First-principles data

| crystal | space group | theory | bulk modulus [GPa] | observed |
|---|---|---|---|---|
| NiFe<sub>2</sub>O<sub>4</sub> | Pma2, No. 28 | r²SCAN+U | 190 | NiFe2O4 (trevorite, Fd-3m): bulk modulus = 182.3 GPa (adiabatic, ultrasonic) |
| Pt<sub>8</sub>ReO<sub>4</sub>(PO<sub>4</sub>)(SO<sub>4</sub>)<sub>6</sub> | P2, No. 3 | r2SCAN | 34 | - |
| MnGaAlTe<sub>3</sub>Se | P1, No. 1 | r²SCAN+rVV10 | 35 | - |
| Ti<sub>2</sub>CrMn | Fm-3m, No. 225 | r2SCAN | 131 | - |
| TaRe2Si | Fm-3m | r2SCAN | 299 | - |
| cubic perovskite RbPbCl<sub>3</sub> | - | r²SCAN+rVV10 | 26 | - |
| Mn<sub>2</sub>MoF<sub>7</sub> | C2, No. 5 | r²SCAN+U | 59 | - |
| CaGeO<sub>3</sub> | I4<sub>1</sub>/a, No. 88 | r2SCAN | 129 | bulk modulus = 124 GPa (garnet) |
| Ba8Mn8O21 | C2 | r2SCAN | 117 | - |
| Mn2Fe5GaN8 | I4/mmm | r2SCAN | 225 | - |
| Na<sub>2</sub>CoAlO<sub>4</sub> | Imma, No. 74 | r2SCAN | 170 | - |
| LuSc<sub>3</sub>C<sub>3</sub> | R3c, No. 161 | PBEsol | 117 | - |
| BaFe<sub>4</sub>O<sub>7</sub> | Pmmn, No. 59 | r2SCAN | 104 | - |
| Nb<sub>6</sub>Mn<sub>6</sub>ZnGaSi<sub>4</sub> | C2/m, No. 12 | r2SCAN | 160 | - |
| PrCoIn2 | Cmmm | r2SCAN | 67 | - |
| NiAs-type MgSe | - | r²SCAN+rVV10 | 63 | MgSe (Fm-3m): bulk modulus = 62.8 GPa (powder, energy-dispersive X-ray diffraction under pressure) |
| Hf5MnSb2 | I4/mcm | r2SCAN | 121 | - |
| CaHgPoTe | Pmmm, No. 47 | r²SCAN+rVV10 | 44 | - |
| VCo<sub>3</sub>Pd<sub>2</sub> | C2/m, No. 12 | PBEsol | 219 | - |
| defect chalcopyrite CdGa2Se4 | I-4 | r²SCAN+rVV10 | 41 | bulk modulus = 41.5 GPa (experimental value quoted from Grzechnik et al.) |
| antiperovskite Mn<sub>3</sub>HgN | - | r2SCAN | 109 | - |
| ThC | P-3m1 | r2SCAN | 130 | ThC (Fm-3m): bulk modulus = 125 GPa |
| CrFeAs | P-62m, No. 189 | r2SCAN | 79 | - |
| ZnO | Cmmm, No. 65 | r2SCAN | 167 | ZnO (P63mc): bulk modulus = 139.4 GPa (adiabatic) |
| ordered YSb<sub>0.75</sub>As<sub>0.25</sub> | Pm-3m, No. 221 | r²SCAN+rVV10 | 69 | - |
| CuFeO(AsO4) | C2/c | r2SCAN | 124 | - |
| GaBi | Pnnm, No. 58 | r²SCAN+rVV10 | 34 | - |
| Co<sub>3</sub>TaO<sub>6</sub> | R3, No. 146 | r²SCAN+U | 186 | - |
| NaSbF6 | R-3 | r²SCAN+rVV10 | 18 | - |
| ordered Hf<sub>0.25</sub>Zr<sub>0.25</sub>Ti<sub>0.5</sub>Mn<sub>2</sub> | R3m, No. 160 | r2SCAN | 66 | - |
| V<sub>2</sub>HF<sub>3</sub> | Amm2, No. 38 | r2SCAN | 93 | - |
| Pt2Al3Si | Pn-3m | r2SCAN | 155 | - |